| Compound | Space group | Case | Method | Calculated smallest direct gap [eV] | observed |
|---|---|---|---|---|---|
| antifluorite magnesium silicide | - | -2.25% biaxial strain parallel to (001) | B3LYP | 3.101 | unstrained Mg2Si (Fm-3m): smallest direct gap 2.17 eV (roughly, at 77 K, by reflectivity) |
| GaBAsSb | R3m | +1.6% biaxial strain in the (0001) plane | HSE06@PBE | 1.296 | - |
| nitratine (sodium nitrate) | - | - | PBE0@PBE | 6.325 | - |
| dolomite CaMgC2O6 | R-3 | -2% biaxial strain parallel to (0001) | HSE06@PBE | 7.681 | - |